Computed values

Q: What does r²SCANh give for zinc-blende cadmium(II) selenide in F-43m?
A: The c33 is 64.6 GPa, the c44 is 22.9 GPa and the c66 is 22.9 GPa.

Task: estimate the DFT (r2SCAN) result for ferrosilite (iron(II) metasilicate) in Pbca.
Answer: c33 128 GPa, c44 53.9 GPa and c66 56.6 GPa

Task: estimate the DFT (LDA) result for huntite-type gadolinium ferroborate.
Answer: c33 209 GPa, c44 42.1 GPa and c66 57.8 GPa

Task: estimate the DFT (PBE) result for Nb2CAs MAX phase in P63/mmc.
Answer: c33 336 GPa, c44 164 GPa and c66 110 GPa

Q: What does vdW-DF-cx give for zircon-type terbium orthovanadate?
A: The c33 is 315 GPa, the c44 is 45.7 GPa and the c66 is 15.4 GPa.
In experiments on it, the C66 is 13.1 GPa.

Q: What does HSEsol give for LiSrAlF6 in P-31c?
A: The c33 is 108 GPa, the c44 is 46.7 GPa and the c66 is 33.2 GPa.

Q: What does rVV10 give for filled skutterudite Fe4CeP12?
A: The c33 is 321 GPa, the c44 is 120 GPa and the c66 is 120 GPa.

Task: estimate the DFT (LDA) result for CsCl-type ammonium chloride in P-43m.
Answer: c33 55.8 GPa, c44 19.7 GPa and c66 19.7 GPa